AlTi₃C [C2/m], Co_Al center, 1 in 7 | DFT (r2SCAN) | a-axis lattice constant: 5.881 Å | unit-cell parameter b: 5.884 Å | cell parameter along the c axis: 4.160 Å | average distance from the dopant site to its 12 nearest neighbors: 2.901 Å | volume change per atom: -0.519 %
Ni₂Ti₁₃ [P-1], Mo_Ti center (next to 3 Ni and 11 Ti), 3.85% Mo | DFT (r2SCAN) | a-axis lattice constant: 5.384 Å | unit-cell parameter b: 7.043 Å | cell parameter along the c axis: 7.105 Å | average distance from the dopant site to its 14 nearest neighbors: 2.945 Å | volume change per atom: -0.368 %
Zn₉AgIr₂ [P4/mmm], Ni_Zn center (site 1 of 4), 1 in 36 | DFT (r2SCAN) | a-axis lattice constant: 3.820 Å | cell parameter along the c axis: 11.42 Å | average distance from the dopant site to its 12 nearest neighbors: 2.701 Å | volume change per atom: -0.740 %
CoFeCaC₂ [I-4m2] | DFT (r2SCAN) | a-axis lattice constant: 3.398 Å | cell parameter along the c axis: 9.960 Å | ρ: 5.167 g/cm^3 | average nearest-neighbor distance ⟨d_NN⟩: 2.103 Å | smallest interatomic separation: 1.902 Å
Ir₄YCa [F-43m], Lu_Y center, 1 in 4 | DFT (r2SCAN) | a-axis lattice constant: 7.522 Å | average distance from the dopant site to its 16 nearest neighbors: 3.135 Å | volume change per atom: -0.375 %
Nb₃ZrC₃ [R3m] | DFT (r2SCAN) | a-axis lattice constant: 3.178 Å | cell parameter along the c axis: 31.23 Å | ρ: 7.404 g/cm^3 | average nearest-neighbor distance ⟨d_NN⟩: 2.220 Å | smallest interatomic separation: 2.154 Å
Ni₆Sc₂B [Fm-3m], C_B center, 1 in 4 | DFT (r2SCAN) | a-axis lattice constant: 7.505 Å | average distance from the dopant site to its 6 nearest neighbors: 1.906 Å | volume change per atom: -0.183 %
Pt₈Ru [I4/mmm] | DFT (r2SCAN) (remark: doubtful: the cells may be in different spin or electronic states, so their differences needn't come from the stated change) | a-axis lattice constant: 8.344 Å | cell parameter along the c axis: 3.914 Å | average nearest-neighbor distance ⟨d_NN⟩: 2.746 Å | mean interatomic distance between platinum and its 12 nearest neighbouring atoms: 2.780 Å
Ti4CN3 [Cmmm], F substituting for N (site 1 of 2), 16.7% F | DFT (r2SCAN) | a-axis lattice constant: 6.083 Å | unit-cell parameter b: 8.606 Å | cell parameter along the c axis: 3.037 Å | average distance from the dopant site to its 6 nearest neighbors: 2.295 Å | volume change per atom: 2.694 %
zinc-blende magnesium selenide [F-43m] | DFT-PBEsol | a-axis lattice constant: 5.937 Å
AlV₇ [R-3m], Tl_Al center, 1 in 4 | DFT (r2SCAN) | a-axis lattice constant: 8.555 Å | cell parameter along the c axis: 10.38 Å | average distance from the dopant site to its 14 nearest neighbors: 2.870 Å | volume change per atom: 1.472 %
GeSi₂ [Fmmm], As_Ge center (next to 2 Ge and 2 Si), 1 in 12 | DFT (r2SCAN) | a-axis lattice constant: 3.895 Å | unit-cell parameter b: 9.473 Å | cell parameter along the c axis: 28.83 Å | average distance from the dopant site to its 4 nearest neighbors: 2.464 Å | volume change per atom: 0.197 %
Cu₂NiCo [P-6m2], Al_Ni center, 1 in 9 | DFT-PBEsol | a-axis lattice constant: 2.468 Å | cell parameter along the c axis: 8.277 Å | average distance from the dopant site to its 12 nearest neighbors: 2.504 Å | volume change per atom: 0.653 %
ZnHf₂C [Cmcm] | DFT (r2SCAN) | a-axis lattice constant: 3.257 Å | unit-cell parameter b: 17.09 Å | cell parameter along the c axis: 4.493 Å | ρ: 11.54 g/cm^3 | average nearest-neighbor distance ⟨d_NN⟩: 2.344 Å | smallest interatomic separation: 2.244 Å
NbC (niobium monocarbide) [P6₃/mmc] | DFT (r2SCAN) | a-axis lattice constant: 3.151 Å | cell parameter along the c axis: 15.68 Å
IrZnF₆ [R-3], Nb_Ir center, 1 in 4 | DFT (r2SCAN) | a-axis lattice constant: 5.013 Å | cell parameter along the c axis: 13.87 Å | average distance from the dopant site to its 6 nearest neighbors: 1.902 Å | volume change per atom: 1.177 %
Ti3ZnN [P63/mmc] | DFT (r2SCAN) | a-axis lattice constant: 5.683 Å | cell parameter along the c axis: 4.877 Å
Ba3Fe2AlO9 [P-3m1], Sr substituting for Ba (site 2 of 2), 1 in 9 | DFT (r2SCAN) | a-axis lattice constant: 5.550 Å | cell parameter along the c axis: 6.815 Å | average distance from the dopant site to its 12 nearest neighbors: 2.725 Å | volume change per atom: 1.126 %
Cu₃AsS₄ [P-43m], In_Cu center, 1 in 12 | DFT (r2SCAN) | a-axis lattice constant: 5.332 Å | average distance from the dopant site to its 4 nearest neighbors: 2.468 Å | volume change per atom: 4.191 %
SbSnPS₆ [R3], Pb_Sb center, 1 in 4 | DFT (r2SCAN) | a-axis lattice constant: 6.279 Å | cell parameter along the c axis: 17.32 Å | average distance from the dopant site to its 6 nearest neighbors: 2.884 Å | volume change per atom: 0.465 %
MgC₂ (magnesium acetylide) [P4₂/mnm], Pb_Mg center, 1 in 16 | hybrid DFT (HSE06) | a-axis lattice constant: 3.984 Å | cell parameter along the c axis: 5.019 Å | average distance from the dopant site to its 2 nearest neighbors: 2.486 Å | volume change per atom: 4.304 %
AlCr₂B₂ MAB phase | DFT-PBEsol | a-axis lattice constant: 2.905 Å | unit-cell parameter b: 10.99 Å | cell parameter along the c axis: 2.905 Å | ρ: 5.464 g/cm^3 | average nearest-neighbor distance ⟨d_NN⟩: 2.012 Å | smallest interatomic separation: 1.751 Å; vs experiment: a = 2.939, b = 11.06, c = 2.971 Å (powder X-ray diffraction, on the paper's own axes)
Pt₇CaSb₂P₂ [I4/mmm], In_Sb center, 1 in 4 | DFT (r2SCAN) | a-axis lattice constant: 3.920 Å | cell parameter along the c axis: 29.45 Å | average distance from the dopant site to its 5 nearest neighbors: 2.804 Å | volume change per atom: -0.171 %
Cs2RuCl2Br4 [I4/mmm] | DFT (r2SCAN) | a-axis lattice constant: 7.620 Å | cell parameter along the c axis: 10.48 Å
Ir₅Cr [P4/mmm] | DFT (r2SCAN) | a-axis lattice constant: 2.700 Å | cell parameter along the c axis: 11.33 Å | ρ: 20.37 g/cm^3 | average nearest-neighbor distance ⟨d_NN⟩: 2.647 Å | smallest interatomic separation: 2.595 Å
Zn₃Cd₂Mg₃O₈ [P3m1] | hybrid DFT (HSE06) | a-axis lattice constant: 3.324 Å | cell parameter along the c axis: 21.59 Å
Al₂Fe₃Si₃ [P-1], Nb_Al center (15-fold site), 1 in 8 | DFT (r2SCAN) | a-axis lattice constant: 4.579 Å | unit-cell parameter b: 6.322 Å | cell parameter along the c axis: 7.427 Å | average distance from the dopant site to its 15 nearest neighbors: 2.800 Å | volume change per atom: 1.339 %
CsCl-type TlLa | DFT (r2SCAN) | a-axis lattice constant: 3.978 Å | ρ: 9.055 g/cm^3 | average nearest-neighbor distance ⟨d_NN⟩: 3.445 Å | smallest interatomic separation: 3.445 Å; vs experiment: a = 3.92 Å (B2)
TaS₂ (tantalum(IV) sulfide) [R-3m], Br_S center (site 2 of 2), 1 in 16 | r2SCAN+D3(BJ) | a-axis lattice constant: 3.394 Å | cell parameter along the c axis: 36.09 Å | average distance from the dopant site to its 3 nearest neighbors: 2.740 Å | volume change per atom: 2.036 %
ZrTiIr2Co2Zn2 [P-4m2], Sc substituting for Ti, 1 in 4 | DFT (r2SCAN) | a-axis lattice constant: 4.290 Å | cell parameter along the c axis: 6.099 Å | average distance from the dopant site to its 8 nearest neighbors: 2.649 Å | volume change per atom: 0.902 %
SnP₂O₆F₂ [P-3] | r2SCAN+D3(BJ) | a-axis lattice constant: 5.028 Å | cell parameter along the c axis: 6.606 Å
AlPSSe₃ [P1] | hybrid DFT (HSE06) | a-axis lattice constant: 5.835 Å | unit-cell parameter b: 5.938 Å | cell parameter along the c axis: 6.090 Å